DFT results

Within DFT-r2SCAN, lithium aluminum disulfide [I-42d] is found to have a compression modulus of 49 GPa.
BeOsMo [Ima2] was studied in DFT-r2SCAN, where its compression modulus equals 295 GPa.
ErCuGe [P63mc] was studied in DFT-r2SCAN, where its compression modulus equals 100 GPa.
Within DFT-r2SCAN, VFe3B4 [P21/m] is found to have a compression modulus of 250 GPa.
TaAlCl8 [C2/m] was studied in r2SCAN+rVV10, where its compression modulus equals 11 GPa.
Al2TaGe [I4/mmm] was studied in DFT-r2SCAN, where its compression modulus equals 143 GPa.
Ir2Sr5O9 [P321] was studied in DFT-r2SCAN, where its compression modulus equals 99 GPa.
Within r2SCAN+rVV10, MnBi10Te7 [C2/m] is found to have a compression modulus of 37 GPa.
Within r2SCAN+rVV10, CdTe [P4/nmm] is found to have a compression modulus of 22 GPa. As measured, CdTe (4-coordinated) has a bulk modulus of 42 GPa.
CsIr4Al2Ge2 [P4/mmm] was studied in DFT-r2SCAN, where its compression modulus equals 65 GPa.
Within r2SCAN+U, nickel chromite [Imma] is found to have a compression modulus of 193 GPa. Experimentally, NiCr2O4 (I41/amd) has a bulk modulus of 183 GPa (powder, 300 K, synchrotron XRD in helium-loaded diamond-anvil cell).
Within r2SCAN+rVV10, GdAs31Te16Se32 [Cm] is found to have a compression modulus of 26 GPa.
Within r2SCAN+rVV10, CsSiF5 [C2] is found to have a compression modulus of 11 GPa.
Zr2CeCN2 [C2/m] was studied in DFT-r2SCAN, where its compression modulus equals 209 GPa.
Within DFT-r2SCAN, Re2NiO6 [P4_2/mnm] is found to have a compression modulus of 260 GPa.
AlMn4V3 [Im-3m] was studied in DFT-r2SCAN, where its compression modulus equals 103 GPa.